Simulation summary

1. rhombohedral RuBiO₃ (space group No. 161): DFT-PBE lattice constant a 5.794 Å, lattice constant c 12.73 Å, density 9.639 g/cm³, mean distance to the nearest neighbour 2.128 Å, shortest distance from Ru to its first shell of neighbours 2.065 Å, longest distance from Ru to its first shell of neighbours 2.078 Å
2. tetragonal Mn₂LaSi₂ (space group No. 139), biaxially strained by -1.5% in the (001) plane: DFT-PBEsol lattice constant a 3.907 Å, lattice constant c 10.68 Å, density 6.212 g/cm³, mean distance to the nearest neighbour 2.493 Å, shortest distance from La to its first shell of neighbours 3.084 Å, longest distance from La to its first shell of neighbours 3.309 Å; vs lab value: unstrained Mn2LaSi2 (ThCr2Si2 type, I4/mmm): a = 4.114, c = 10.611 Å (powder, X-ray diffraction)
3. CrTaO4 (space group I41md): DFT-PBEsol lattice constant a 6.577 Å, lattice constant c 5.969 Å, density 7.639 g/cm³, mean distance to the nearest neighbour 1.943 Å, shortest distance from Cr to its first shell of neighbours 1.958 Å, longest distance from Cr to its first shell of neighbours 2.013 Å
4. monoclinic MnV₃As₂ (space group No. 6): DFT-PBE lattice constant a 6.673 Å, lattice constant b 3.293 Å, lattice constant c 11.68 Å, β of the conventional cell 90.00 °
5. Pb2SnGe (space group P-4m2): DFT-r2SCAN lattice constant a 4.632 Å, lattice constant c 6.570 Å, density 7.135 g/cm³, mean distance to the nearest neighbour 2.810 Å, shortest distance from Sn to its first shell of neighbours 2.901 Å, longest distance from Sn to its first shell of neighbours 2.901 Å
6. monoclinic NiHfSi₄ (space group No. 13), at a pressure of 6 GPa: DFT-PBEsol lattice constant a 5.644 Å, lattice constant b 4.738 Å, lattice constant c 6.168 Å, density 7.038 g/cm³, mean distance to the nearest neighbour 2.393 Å, shortest distance from Ni to its first shell of neighbours 2.317 Å
7. tetragonal Ag₃Pd (space group No. 139), +3% uniaxial strain parallel to [001]: DFT-PBE lattice constant a 4.071 Å, lattice constant c 8.299 Å, density 10.38 g/cm³, mean distance to the nearest neighbour 2.878 Å, shortest distance from Ag to its first shell of neighbours 2.878 Å, longest distance from Ag to its first shell of neighbours 2.906 Å
8. 2H-gold, biaxially strained by -0.8% in the (112̄0) plane: DFT-PBE lattice constant a 2.915 Å, lattice constant c 4.834 Å, density 18.18 g/cm³, mean distance to the nearest neighbour 2.915 Å, shortest distance from Au to its first shell of neighbours 2.915 Å, longest distance from Au to its first shell of neighbours 2.966 Å; vs lab value: unstrained Au (P63/mmc): a = 2.9, c = 4.88 Å (diffraction); unstrained Au (fcc, Fm-3m): density = 19.32 g/cm³ (273 K)
9. monoclinic ZnMg₂O₃ (space group No. 12): DFT-PBEsol lattice constant a 9.477 Å, lattice constant b 4.230 Å, lattice constant c 5.983 Å, density 4.733 g/cm³, mean distance to the nearest neighbour 2.098 Å, β of the conventional cell 108.6 °
10. rhombohedral ordered Cd₀.₅Hg₀.₅Se (space group No. 160), biaxially strained by -1% in the (0001) plane: DFT-r2SCAN lattice constant a 4.320 Å, lattice constant c 21.51 Å, density 6.747 g/cm³, mean distance to the nearest neighbour 2.656 Å, shortest distance from Se to its first shell of neighbours 2.649 Å, longest distance from Se to its first shell of neighbours 2.672 Å
11. orthorhombic SnWS₄ (space group No. 51), +1% uniaxial strain parallel to [010]: PBE+D3(BJ) lattice constant a 10.81 Å, lattice constant b 3.385 Å, lattice constant c 6.517 Å, density 5.999 g/cm³, mean distance to the nearest neighbour 2.439 Å, shortest distance from S to its first shell of neighbours 2.353 Å
12. orthorhombic ZnCd₂Te₃ (space group No. 44): DFT-PBEsol lattice constant a 4.476 Å, lattice constant b 13.46 Å, lattice constant c 6.364 Å, density 5.832 g/cm³, mean distance to the nearest neighbour 2.690 Å, shortest distance from Zn to its first shell of neighbours 2.627 Å